Calculated properties

At the EAM (force field) level, MoNi8 in No. 139 shows a volume per atom of 11.3 Å^3/atom.
At the PET-OMat-S (machine-learned potential) level, Pd9InSn2 in No. 123 shows a volume per atom of 16.5 Å^3/atom.
According to TM, Ga2AlN2As in P3m1 (remark: doubtful: the cell isn't fully relaxed) has a volume per atom of 14.2 Å^3/atom.
At the DFT-PBEsol level, Fe5Ni4Si3 in No. 44 (Imm2-type order, 83% pairs of dissimilar atoms) shows a volume per atom of 10.5 Å^3/atom.
At the DFT-PBEsol level, CsRbAg6Se4 in Cm shows a volume per atom of 24.5 Å^3/atom.
According to DFT-r2SCAN, Rh3AgCu2Al2 in No. 47 (-0.8% [010] uniaxial strain) has a volume per atom of 13.3 Å^3/atom.
At the DFT (LDA) level, Sn8S3Se4Te in P4/mmm shows a volume per atom of 25.8 Å^3/atom.
According to r²SCAN+D3(BJ), ZrMoSe4 in No. 8 has a volume per atom of 22.4 Å^3/atom.
According to SevenNet-0 (machine-learned potential), Hf2Sn in P63/mmc has a volume per atom of 21.9 Å^3/atom.
At the BEEF-vdW level, BaZn2Bi2 in No. 139 (+1.5% [110] uniaxial strain) shows a volume per atom of 30.2 Å^3/atom.
At the DFT-HSE06 level, ZnIn3AsTe4 in No. 1 (P1-type order, 44% pairs of dissimilar atoms) shows a volume per atom of 33.0 Å^3/atom.
At the DFT (LDA) level, bcc SF6 in Im-3m (at 8 GPa) (remark: doubtful: the pseudopotential, basis or grid may have caused an error) shows a volume per atom of 10.4 Å^3/atom. As measured, SF6 (C2/m) at ambient pressure has a volume of 12.64 Å³/atom (diffraction).